1. HfCuGa<sub>2</sub> [P4/mmm]: DFT (LDA) volume 14.9 Å³ per atom
2. Zr<sub>2</sub>SSe<sub>2</sub>Te [Pm], +0.8% [001] uniaxial strain: r²SCAN+D3(BJ) lattice constant a 6.384 Å, lattice constant b 3.800 Å, lattice constant c 6.634 Å, density 5.159 g/cm³, mean distance to the nearest neighbour 2.661 Å, shortest distance from Se to its first shell of neighbours 2.672 Å
3. silver tungsten sulfide [I-42m], +2% [100] uniaxial strain: rVV10 (remark: without LO-TO splitting) highest zone-center phonon 427 cm⁻¹
4. TiGeO<sub>4</sub> [P2<sub>1</sub>/c]: DFT (r2SCAN) density 5.154 g/cm³, mean distance to the nearest neighbour 1.898 Å, lattice constant a 5.381 Å, lattice constant b 4.495 Å, lattice constant c 5.355 Å, β of the conventional cell 113.4 °
5. CaPdZnGa<sub>2</sub> [I-4m2]: PET-OMat-S (machine-learned potential) lowest optical phonon at the zone centre (negative if imaginary) 36.98 cm⁻¹
6. W<sub>2</sub>TaMo<sub>3</sub> [P2/m]: EAM (force field) volume 16.1 Å³ per atom
7. Hf<sub>2</sub>Mn<sub>3</sub>Ga [R-3m], (0001) biaxial strain, ε = +0.5%: hybrid DFT (HSE06) volume 14.5 Å³ per atom
8. Ti5MoCo4 [P4/mmm], -0.75% biaxial strain in the (110) plane: DFT (r2SCAN) (remark: without LO-TO splitting) highest zone-center phonon 344 cm⁻¹
9. ordered Mg<sub>0.2</sub>Zn<sub>0.8</sub>S [I-4]: DFT (LDA) volume 19.4 Å³ per atom
10. Mg<sub>5</sub>Zn [P-62m]: DFT (r2SCAN) phonon-limited resistivity at 300 K 8.1 μΩ cm
11. YPtAl [P-62m]: PET-OMAD-S (machine-learned potential) bulk modulus 111 GPa
12. LaPtGe<sub>2</sub>Si [I4mm]: OFR2 formation energy -0.81 eV per atom
13. NbCr2C2N [Amm2]: DFT-PBEsol density of states within about 0.2 eV of the Fermi level 0.299 states/eV per atom, shear modulus (Hill average) 226.3 GPa, Young's modulus (Hill average) 556.3 GPa, Poisson's ratio (Hill average) 0.229, longitudinal speed of sound in a polycrystal 9.449 km/s, transverse speed of sound in a polycrystal 5.600 km/s
14. ZnCrF<sub>6</sub> [R-3], -2.4% [0001] uniaxial strain: MACE-MPA-0 (machine-learned potential) volume 13.7 Å³ per atom
15. CGe<sub>2</sub>Si<sub>2</sub> [Imm2]: PET-OMAD-S (machine-learned potential) shear modulus (Hill average) 57.55 GPa, Young's modulus (Hill average) 146.4 GPa, Poisson's ratio (Hill average) 0.272, Vickers hardness (empirical estimate) 8.689 GPa, longitudinal speed of sound in a polycrystal 6.577 km/s, transverse speed of sound in a polycrystal 3.682 km/s
16. Mg<sub>6</sub>IrRh<sub>2</sub>Cu<sub>3</sub> [C2/m]: DFT-PBEsol volume 14.7 Å³ per atom
17. LaAgCuIn<sub>3</sub> [P-6m2]: LAK (remark: doubtful: it includes the strain energy of another functional's geometry) formation energy -0.27 eV per atom
18. ordered Mg<sub>0.5</sub>Zn<sub>0.5</sub>Se [I-42d]: MS2 electron effective mass 0.18 electron masses
19. weberite-type La<sub>3</sub>TaO<sub>7</sub>, -0.5% [100] uniaxial strain: evGW0@r²SCAN calculated band gap 5.73 eV; vs experiment: unstrained La3TaO7 (orthorhombic weberite, Cmcm): band gap 4.6 eV
20. ordered Cd<sub>0.25</sub>Zn<sub>0.75</sub>O [P-4m2]: DFT (r2SCAN) (remark: without LO-TO splitting) highest zone-center phonon 539 cm⁻¹
21. K<sub>2</sub>BaS<sub>2</sub> [I4/mmm]: BEEF-vdW formation energy -1.25 eV per atom
22. TiMo2AlC2 [P63/mmc]: DFT (r2SCAN) phonon-limited resistivity at 300 K 54.8 μΩ cm
23. Mg<sub>2</sub>Cd<sub>3</sub>S<sub>3</sub>Se<sub>2</sub> [R3m], under biaxial strain of +3% in the (0001) plane, other dimensions fixed: HSE03 calculated smallest direct gap 1.703 eV
24. VWTaRu [F-43m]: DFT-PBEsol (remark: doubtful) mean Fermi velocity 3.128 10⁵ m/s
25. B6Sb5P [P31m]: hybrid DFT (HSE06) calculated band gap 1.35 eV
26. Al<sub>5</sub>N<sub>2</sub>P<sub>3</sub> [R3m]: r²SCAN+SOC formation energy -0.74 eV per atom
27. Li<sub>2</sub>CuP [F-43m]: DFT-PBEsol (remark: without LO-TO splitting) highest zone-center phonon 448 cm⁻¹
28. BeZnTe<sub>2</sub> [P3m1]: DFT-PBEsol (remark: without LO-TO splitting) highest zone-center phonon 465 cm⁻¹
29. zinc telluride [P6<sub>4</sub>22], (11-20) biaxial strain, ε = -2.4%: WC (remark: without LO-TO splitting) highest zone-center phonon 235 cm⁻¹; vs experiment: unstrained ZnTe (zinc blende, F-43m): highest zone-centre phonon 177 cm⁻¹ (single crystal, 300 K, off-resonance Raman)
30. Rh<sub>2</sub>ZnIn [P4/mmm], keeping the Rh<sub>2</sub>ZnAl lattice: PET-MAD-S 1.6 (machine-learned potential) (remark: without LO-TO splitting) highest zone-center phonon 259 cm⁻¹
31. Co<sub>3</sub>Si [P6<sub>3</sub>/mmc], +2.4% [0001] uniaxial strain: GFN1-xTB (tight binding) volume 10.6 Å³ per atom
32. La<sub>3</sub>Zn<sub>2</sub>Ga [P4/mmm], (100) biaxial strain, ε = -1.5%: hybrid DFT (HSE06) lowest optical phonon at the zone centre (negative if imaginary) 50.16 cm⁻¹